First-principles data

| crystal | symmetry | system | method | remark | volume [Å³ per atom] | expt. |
|---|---|---|---|---|---|---|
| CdAg2Sn | No. 216 | - | DFT (PBEsol) | - | 20 | - |
| PbZnSSe | No. 123 | - | DFT (PBEsol) | - | 22 | - |
| Cs2Ge2Br3I3 | No. 8 | - | DFT (PBEsol) | - | 38 | - |
| germanium disulphide (GeS2) | No. 180 | - | r2SCAN+rVV10 | - | 29 | GeS2 (I-42d): volume = 22.88 Å³/atom (diffraction) |
| SrCo2Si2O7 | No. 31 | - | PBE+U | - | 14 | - |
| Ga5AlAs6 | No. 8 | - | DFT (PBE) | - | 24 | - |
| Sr2InFeO5 | No. 46 | - | PBE+U | - | 15 | - |
| CSi5 | No. 119 | - | MEAM (force field) | - | 17 | - |
| Zn8SnSiGe2 | No. 139 | - | DFT-LDA | - | 17 | - |
| HfTiSi4 | Amm2 | -0.5% biaxial strain in the (010) plane | DFT (PBE) | - | 15 | - |
| antiperovskite Sc3InB | Pm-3m | - | LAK | - | 21 | volume = 18.96 Å³/atom (diffraction) |
| Ni | Im-3m | - | DFT-LDA | - | 10 | Ni (Fm-3m): volume = 10.94 Å³/atom (293 K, diffraction) |
| Sb2S2Te | No. 139 | pressurized to 8 GPa | DFT (PBEsol) | - | 22 | - |
| normal spinel manganese gallium oxide | - | - | DFT (PBEsol) | - | 11 | - |
| WRu | P4/mmm | - | DFT (PBEsol) | - | 15 | - |
| AgBiGe2P4 | No. 82 | biaxial ε_∥ = +1%, (001) plane | DFT (PBE) | - | 24 | - |
| TaWTi6C8 | No. 10 | uniaxial [010] strain of -1.5% | GFN1-xTB (tight binding) | - | 9 | - |
| HfTi2NiSi4 | No. 6 | pressurized to 5 GPa | DFT (PBEsol) | - | 14 | - |
| HfWO5 | No. 7 | - | PET-MAD-S 1.6 (machine-learned potential) | - | 14 | - |
| Zr4InAlN2 | No. 187 | - | PET-OMAD-S (machine-learned potential) | - | 17 | - |
| Ti6CN5 | C2/m | - | DFT (r2SCAN) | - | 10 | - |
| Pd2InAl3 | No. 42 | - | DFT (PBEsol) | - | 17 | - |
| Au6GaSb | Pmm2 | - | PET-OMAD-S (machine-learned potential) | doubtful: it relaxed to a cell whose proportions differ from the given one's by over 8% | 18 | - |
| ZnB4Sn | No. 47 | pressurized to 16 GPa | optB88-vdW | - | 10 | - |